Computed values

crystal, space group, lab value, method, empirically estimated Vickers hardness [GPa], v_L (polycrystal) [km s⁻¹], polycrystalline shear wave velocity [km s⁻¹], Θ_D (elastic) [K]
AlInGa4P2As4, "C222, #21", -, PBEsol, 6.210, 5.140, 2.932, 343.0
ordered Sn0.25Si0.375Ge0.375, "Cm, #8", -, HSE06, 7.523, 5.477, 3.290, 373.9
ordered In0.75Ga0.25Sb, "P-43m, #215", -, PET-MAD-S 1.6 (machine-learned potential), 3.315, 3.610, 1.980, 204.1
Ga2Al2As2PSb, "P2, #3", -, HISS, 7.226, 5.655, 3.295, 380.7
Si-III, -, "Debye temperature = 517 K (polycrystal, calorimetric, low-temperature heat capacity); Si (Fd-3m): Vickers hardness = 12 GPa, longitudinal speed of sound = 9.05 km/s, transverse speed of sound = 5.4 km/s", PET-OMAD-S (machine-learned potential), 5.857, 7.253, 3.865, 490.9
Sn2SiC3, "Imm2, #44", -, LDA, 17.32, 7.181, 4.346, 597.0
In2Ga2AlAs3P2, "Cm, #8", -, PBEsol, 5.631, 4.973, 2.790, 322.0
Ga2Al2AsP2Sb, Cmm2, -, PBEsol, 6.137, 5.534, 3.148, 367.0